Within HSE06, ordered Si₀.₁₂₅Ge₀.₈₇₅ (P4̄m2) (2 GPa) is found to have a calculated E_g of 0.9 eV.
Mn₃Pt₂ (P4/mmm) (uniaxial [100] strain of -2%) was studied in PBEsol (remark: not the ground state; doubtful; without LO-TO splitting), where its highest-frequency Γ mode without LO–TO splitting equals 257 cm^-1.
Within r2SCAN, SrCu2Al9 (P6/mmm) is found to have a volume of 18 Å^3/atom.
Rb₂CdF₂Br₂ (I4/mmm) was studied in SevenNet-0 (machine-learned potential), where its elastic tensor component C44 equals 2.48 GPa, its ν_VRH equals 0.320, its polycrystalline longitudinal elastic wave velocity v_l equals 2.501 km/s, its transverse elastic wave velocity in the polycrystal equals 1.286 km/s and its Debye temperature from elastic constants equals 142.4 K.
ScBiOS₂ (Ima2) was studied in HSE06 (remark: doubtful), where its electron effective mass m* equals 0.31 m0.
Within LDA, ordered Sn₀.₅Si₀.₅O₂ (Pnc2) is found to have a calculated minimum direct energy gap of 2.390 eV.
Within LDA, ordered BeS₀.₈Te₀.₂ (I4̄m2) is found to have a compression modulus of 92 GPa.
HfNbO₄ (I4̄m2) (4 GPa) was studied in vdW-DF3-opt2, where its volume equals 13 Å^3/atom.
Hg₃ZnS₃Te (Pm) was studied in r2SCAN+rVV10, where its volume equals 26 Å^3/atom.
MnNi₇ (Fm3̄m) (ε_biax = -1.5% in the (001) plane) was studied in MEAM (force field) (remark: without LO-TO splitting), where its highest-frequency Γ mode without LO–TO splitting equals 339 cm^-1.
Within PET-OMat-S (machine-learned potential), TiNbSi₄ (F222) is found to have a compression modulus of 157 GPa.
Measurements on unstrained HfO2 (monoclinic, P21/c) find a smallest direct gap of 5.61 eV (powder, 300 K, diffuse reflectance). monoclinic hafnium oxide (ε_biax = +2% in the (010) plane) was studied in HSE06, where its calculated minimum direct energy gap equals 5.814 eV.
CdHgZn₂S₄ (R3m) was studied in PBEsol+U, where its volume equals 22 Å^3/atom.
Within MACE-MPA-0 (machine-learned potential), TaVGe₂Si₂ (C2/m) is found to have a formation energy of -0.3 eV per atom.
Within PBEsol, YAlO₃ (yttrium orthoaluminate) (Imma) (uniaxial [100] strain of -1%) (remark: without LO-TO splitting) is found to have a highest-frequency Γ mode without LO–TO splitting of 766 cm^-1.
CaReF₆ (R3̄) (ε_biax = +2% in the (112̄0) plane) was studied in PBEsol, where its calculated E_g equals 1.5 eV.
Within PET-OMAD-S (machine-learned potential), InCu₂Sn₄ (R3̄m) (ε_biax = +2% in the (112̄0) plane) is found to have a minimum optical phonon frequency ω_min at the Γ point (imaginary modes negative) of 46.92 cm^-1.
Ba₂CaZn₃O₃S₃ (R3) was studied in LC-ωPBE, where its G_Hill equals 30.68 GPa, its Hill-averaged Young's modulus equals 80.06 GPa, its largest normal-mode wavenumber at the simulation cell's Brillouin-zone center equals 564.2 cm^-1, its BaZnOS–CaZnOS mixing energy (P3m1 endmembers as reference) equals -4.149 meV per atom, its ν_VRH equals 0.305 and its polycrystalline longitudinal elastic wave velocity v_l equals 4.854 km/s.
L10 NiFe (P4/mmm) (+0.5% biaxial strain in the (110) plane) was studied in EAM (force field), where its minimum optical phonon frequency ω_min at the Γ point (imaginary modes negative) equals 349.7 cm^-1.
Within PBEsol, Rb₂LiAlF₆ (P3̄m1) is found to have an electron effective mass m* of 0.52 m0.
In the lab, NaKSe (Pnma) shows a volume of 28.00 Å³/atom (diffraction). Within HSE06, NaKSe (R-3m) is found to have a volume of 35 Å^3/atom.
In experiments on unstrained Y6WO12 (R-3), the volume is 13.48 Å³/atom (diffraction). Y₆WO₁₂ (R3̄) (uniaxial [0001] strain of +2.4%) was studied in PBEsol, where its volume equals 13 Å^3/atom.
Within PET-MAD-S 1.6+D3(BJ) (machine-learned potential), Cs₂K₃NaH₄F₂ (C2) is found to have a formation energy of -1.1 eV per atom.
In experiments on NbCr2 (Fd-3m), the volume is 14.13 Å³/atom (diffraction). C15 NbCr₂ (Fd3̄m) was studied in r2SCAN+rVV10, where its volume equals 14 Å^3/atom.